First-principles data

| crystal | symmetry | system | functional | result | measured |
|---|---|---|---|---|---|
| Tl4InAs3 | Pc | - | r²SCAN+rVV10 | formation energy from the elements -0.01 eV atom⁻¹ | - |
| CsCd3AlTe5 | Cm | - | HSE06 | calculated Eg 1.46 eV | - |
| EuLiAs | #194 | - | r²SCAN | V/N 22.2 Å3/atom | - |
| Rb2KOsO4 | I4/mmm | - | r²SCAN | V/N 19.3 Å3/atom | - |
| Au6BaAs2 | #123 | - | r²SCAN | total magnetic moment per atom 0.00 μ_B/atom | - |
| chalcopyrite ZnSiAs2 | #122 | - | r²SCAN+rVV10 | formation energy from the elements -0.27 eV atom⁻¹ | formation enthalpy -92.9 kJ/mol |
| LaBC3 | #55 | - | PBE | ρ 5.40 g/cm3; energy relative to competing phases 5 meV atom⁻¹; cohesion energy 7.08 eV atom⁻¹; Fermi-level density of states 0.25 per eV per atom | - |
| Ga2SrSe4 | #40 | - | r²SCAN+D3 | formation energy from the elements -1.24 eV atom⁻¹ | - |
| HgRb2Te2 | #72 | - | PBE | ρ 4.76 g/cm3; cohesion energy 2.08 eV atom⁻¹ | - |
| Ca4Sb2Te | #122 | - | r²SCAN+rVV10 | V/N 30.0 Å3/atom | - |
| PtLi2H2 | #71 | - | r²SCAN | V/N 9.8 Å3/atom | - |
| LaYCoAlO6 | Pc | - | r²SCAN+U | total magnetic moment per atom 0.00 μ_B/atom | - |
| Al2BaS4 | #43 | start: HSE06 | GW (G0W0 from HSE06) | calculated Eg 5.25 eV | Al2BaS4 (cubic, Pa-3): band gap 4.1 eV |
| UO2Cl2 | Pnma | - | r²SCAN+U | V/N 21.6 Å3/atom | volume 20.99 Å³/atom (diffraction) |
| LaKCs2F6 | #87 | - | HSE06 | calculated Eg 8.29 eV | - |
| BiB2AsO6 | P1 | - | HSE06 | calculated Eg 4.55 eV | - |
| ThCoI6 | #5 | - | r²SCAN+U+rVV10 | total magnetic moment per atom 0.00 μ_B/atom | - |
| Sn2InCsSe6 | #1 | - | HSEsol | calculated minimum direct band gap 2.25 eV; ρ 5.00 g/cm3 | Sn2InCsSe6 (trigonal): density 5.02 g/cm³ (calculated from X-ray cell) |
| β-ThCl4 | - | no spin | r²SCAN+rVV10 | formation energy from the elements -2.58 eV atom⁻¹ | ThCl4 (I41/amd): formation enthalpy -1186.6 kJ/mol (298.15 K) |
| CoTeO4 | I41md | - | r²SCAN+rVV10 | largest atomic magnetic moment 2.58 μB; μ0M 0.00 T; modulus of the electron spin polarization P(EF) 0.0 %; ferromagnetic stabilization energy relative to the lowest competing magnetic order -41.4 meV per magnetic atom | - |
| YBi2O4Cl | P4/mmm | - | PBE | V/N 17.2 Å3/atom | volume 16.46 Å³/atom (diffraction) |
| OsCaN2 | #166 | - | HSE06 | calculated Eg 0.00 eV | - |
| BiCuCa | #194 | no spin | r²SCAN+rVV10 | ρ 7.10 g/cm3; cohesion energy 3.54 eV atom⁻¹; Fermi-level density of states 0.031 per eV per atom | - |
| MnMgF6 | #148 | - | HSE06 | calculated minimum direct band gap 5.21 eV | - |